Q: What does PET-OMat-S (machine-learned potential) give for a (010)-oriented surface of InGaSb2 in Cm, monoclinic (8.6 Å film)?
A: The surface energy is 0.2 J m-2.

Task: estimate the r2SCAN meta-GGA result for SnSi2Ge in P3m1, trigonal.
Answer: V/N 24 Å^3/atom

Q: What does r2SCAN meta-GGA give for a (001)-oriented surface of Ru2Rh in C2/m, monoclinic (18.4 Å film)?
A: The D(E) averaged from about 0.2 eV below to about 0.2 eV above EF is 1.050 states/eV per atom.

Task: estimate the DFT (PBE) result for GeSi2N4 in Pm, monoclinic.
Answer: unit-cell edge length a 7.785 Å, b lattice parameter 2.985 Å, lattice parameter c 7.815 Å, ρ_calc 3.891 g/cm^3, mean nearest-neighbour distance 1.757 Å and lattice angle β of the conventional cell 119.7 °

Task: estimate the DFT (PBE) result for a neutral Hf_V center in HfVH4 in R-3m, rhombohedral (24-atom cell, from the pure elements).
Answer: formation energy E_f -0.9 eV

Q: What does DFT (PBE) give for a neutral v_O center (site 1 of 3) in BaLaAlO4 in I4mm, tetragonal (35-atom cell, from the pure elements) (remark: doubtful: it includes the strain energy of another functional's geometry)?
A: The formation energy E_f is 6.4 eV.

Task: estimate the DFT-LDA result for a (010)-oriented surface of YTaO4 in P2/c, monoclinic (16.1 Å film).
Answer: electron affinity χ 3.8 eV

Task: estimate the r2SCAN meta-GGA result for the (11-20) surface of NaMoO2 in R-3m (5.6 Å film) (remark: doubtful: the gap is so narrow that the bands may be crossed or inverted).
Answer: calculated band-gap energy 0.1 eV

Q: What does DFT (PBEsol) give for a (10-10)-oriented surface of CuO in P63mc, hexagonal (10.6 Å film)?
A: The surface energy is 0.6 J m-2.

Q: What does HSE06 hybrid DFT give for BP in P63/mmc, hexagonal?
A: The calculated Eg^dir is 0.563 eV.
Experiment gives BP (F-43m) a smallest direct gap of 4.25 eV (film, photo- and electroreflectance).

Task: estimate the HSE06@PBE result for rhombohedral In2O3.
Answer: calculated band-gap energy 2.6 eV
Experiment gives it a band gap of 3.0 eV (corundum type, approximate).

Q: What does optB86b-vdW give for a (111)-oriented surface of L12 TiZn3 in Pm-3m, cubic (6.7 Å film)?
A: The D(E) averaged from about 0.2 eV below to about 0.2 eV above EF is 0.913 states/eV per atom.

Task: estimate the DFT-LDA result for a neutral Li_i center in 1T-TiSe2 (27-atom cell, Se-rich) (remark: doubtful: it includes the strain energy of another functional's geometry).
Answer: formation energy E_f -1.8 eV

Task: estimate the DFT (PBEsol) result for a (11-20)-oriented surface of InGaS3 in R3c, rhombohedral (6.4 Å film).
Answer: calculated band-gap energy 1.1 eV
When bulk InGaS3 (P61) is measured, the band gap is 2.73 eV (imaging spectroscopic ellipsometry).

Q: What does GFN1-xTB (tight binding) give for CSi5 in P-6m2?
A: The D(E) averaged from about 0.4 eV below to about 0.4 eV above EF is 0.141 states/eV per atom.

Task: estimate the PET-MAD-S 1.6+D3(BJ) (machine-learned potential) result for ZrSiS in P4/nmm.
Answer: V/N 17 Å^3/atom
In the lab, it shows a volume of 16.86 Å³/atom (diffraction).